DFT results

Q: What does GGA-PBEsol give for AuZn₂ (space group I4/mmm) (under uniaxial strain of +0.75% in the [110] direction) (remark: without LO-TO splitting)?
A: The ω_max(Γ) is 178 cm-1.

Task: estimate the SevenNet-l3i5 (machine-learned potential) result for Cu₂AgSn (space group Fm3̄m).
Answer: second-order elastic constant C11 91.66 GPa, second-order elastic constant C12 104.9 GPa and second-order elastic constant C44 24.66 GPa

Task: estimate the PET-OMat-S (machine-learned potential) result for Ge2SnN4 (space group Pm).
Answer: Debye temperature from elastic constants 441.0 K

Task: estimate the GGA-PBE result for Pb3Se2Te (space group C2/c).
Answer: enthalpy of formation -0.50 eV per atom

Q: What does PET-OMat-S (machine-learned potential) give for a sheet of RhO2 (+2% biaxial strain in its plane)?
A: The softest optical mode frequency at q = 0 (negative if unstable) is 444.1 cm-1.

When TlCl (CsCl structure, Pm-3m) is measured, the smallest direct gap is 3.41 eV (4.2 K, X6+ to X6-).
Q: What does rev-vdW-DF2 give for TlCl (thallous chloride) (space group Cmcm)?
A: The computed minimum vertical band gap is 2.315 eV.

Q: What does r²SCAN give for Rb₂MnSnO₃ (space group Pnma)?
A: The net magnetic moment μ is 0.00 μ_B/atom.

Task: estimate the MACE-MPA-0+D3(BJ) (machine-learned potential) result for In₃Ga₂AlSb₆ (space group Cm).
Answer: enthalpy of formation -0.06 eV per atom

Q: What does PET-OMAD-S (machine-learned potential) give for SrCaTa2O6 (space group Imm2)?
A: The mean atomic volume is 12.6 Å^3/atom.

Task: estimate the GGA-PBE result for V₄Fe₄Ga₇ (space group I4/mmm).
Answer: net magnetic moment μ 0.43 μ_B/atom

Q: What does HSE06@PBE give for AlGaAs2 (space group P3m1)?
A: The computed minimum vertical band gap is 1.489 eV.

Q: What does r²SCAN+rVV10 give for Ni5Se8 (space group C2/m)?
A: The electronic density of states near the Fermi level (within about 0.4 eV) is 0.567 states/eV per atom.

As measured, ZrSiTe (P4/nmm) has a volume of 21.58 Å³/atom (diffraction).
Task: estimate the rev-vdW-DF2 result for ZrSiTe (zirconium silicon telluride) (space group P4/nmm).
Answer: mean atomic volume 22.4 Å^3/atom

When unstrained RuB2 (Pmmn) is measured, the volume is 8.97 Å³/atom (diffraction).
Task: estimate the MACE-MPA-0 (machine-learned potential) result for RuB₂ (ruthenium diboride) (space group Pmmn) (under uniaxial strain of +2% in the [001] direction).
Answer: mean atomic volume 9.0 Å^3/atom

Q: What does MACE-MPA-0 (machine-learned potential) give for WMoN2 (space group R3)?
A: The second-order elastic constant C44 is 215.0 GPa.

Q: What does GGA-PBEsol give for Ti2NbWCo8 (space group Pmm2) (-1% biaxial strain in the (010) plane)?
A: The electronic density of states near the Fermi level (within about 0.4 eV) is 1.462 states/eV per atom, the spin polarization around the Fermi energy is -5.92 %, the largest single-site spin moment (m_max) is 0.250 Bohr magnetons and the direction-averaged in-plane stress σ_ip (positive for tension) is -4.947 GPa.

Task: estimate the r²SCAN+D3(BJ) result for SrCu₂N₂ (space group P2/m) (-0.75% isotropic strain within the (010) plane).
Answer: electronic density of states near the Fermi level (within about 0.2 eV) 0.638 states/eV per atom

Q: What does GGA-PBEsol give for La₂ScTiO₆ (space group P4/mmm)?
A: The electronic density of states near the Fermi level (within about 0.2 eV) is 0.486 states/eV per atom.

Task: estimate the HSE06@PBE result for a two-dimensional crystal of InS (indium monosulfide) (lattice parameters set to InSe values).
Answer: computed minimum vertical band gap 2.088 eV

Task: estimate the LDA result for WMoSe3Te (space group P3m1).
Answer: computed minimum vertical band gap 0.891 eV

Q: What does optB88-vdW give for In₅GaN₆ (space group Pmm2) (+1.5% isotropic strain within the (001) plane)?
A: The computed VBM–CBM gap is 0.00 eV.

Q: What does GGA-PBEsol give for KCuH₃ (space group I4/mcm) (under uniaxial strain of +1.2% in the [110] direction)?
A: The mean atomic volume is 11.1 Å^3/atom.

Task: estimate the GGA-PBE result for TaNb₂N₃ (space group I4/mmm).
Answer: mean atomic volume 10.8 Å^3/atom

Q: What does GGA-PBEsol give for ordered In₀.₅Ga₀.₅Sb (space group P3m1) (under uniaxial strain of -2% in the [112̄0] direction)?
A: The average lateral strain is 0.508 %.

Q: What does PBE+D3(BJ) give for ordered HfS₁.₇₅Se₀.₂₅ (space group P3m1) (-2.25% biaxial strain in (0001), no Poisson relaxation)?
A: The m_h* (harmonic average over directions) is 0.312 m0, the E_strain is 12.07 meV per atom and the direction-averaged in-plane stress σ_ip (positive for tension) is -4.084 GPa.

Q: What does PW91 give for HfSiO₄ (hafnium orthosilicate) (space group Cmmm)?
A: The CBM effective mass is 0.52 m0.

Q: What does rev-vdW-DF2 give for Ge₂BiSbS₅ (space group R3m)?
A: The mean atomic volume is 23.4 Å^3/atom.

Q: What does PBE+rVV10L give for B₂NAs (space group P6̄m2) (lattice parameters set to B₂NP values)?
A: The electronic density of states near the Fermi level (within about 0.2 eV) is 0.002 states/eV per atom.

When MgO (Fm-3m) is measured, the shear modulus is 130.2 GPa (experimental value quoted from Sinogeikin and Bass) and the Young's modulus is 310 GPa (ceramic, typical value).
Task: estimate the PET-OMat-S (machine-learned potential) result for wurtzite magnesia (space group P6₃mc).
Answer: polycrystalline shear modulus in the Voigt-Reuss-Hill approximation 46.66 GPa, E_VRH 122.8 GPa, second-order elastic constant C11 184.4 GPa, second-order elastic constant C12 89.66 GPa, second-order elastic constant C13 85.86 GPa and second-order elastic constant C33 126.5 GPa

Task: estimate the TPSS result for Hf2ZrGeO8 (space group P2/m) (-1% biaxial strain in the (001) plane).
Answer: computed VBM–CBM gap 2.81 eV

Q: What does r²SCAN give for Sn3Si (space group P-4m2) (-0.8% uniaxial strain along [110])?
A: The lattice parameter a is 4.427 Å, the unit-cell parameter c is 6.328 Å, the mass density is 5.144 g cm⁻³, the mean nearest-neighbour (NN) spacing is 2.685 Å, the minimum first-shell coordination distance d_min of Si is 2.646 Å and the maximum first-shell bond length around silicon is 2.646 Å.

Task: estimate the GGA-PBEsol result for ordered In₀.₅Al₀.₂₅Ga₀.₂₅Sb₀.₇₅As₀.₂₅ (space group Cm).
Answer: softest optical mode frequency at q = 0 (negative if unstable) 37.11 cm-1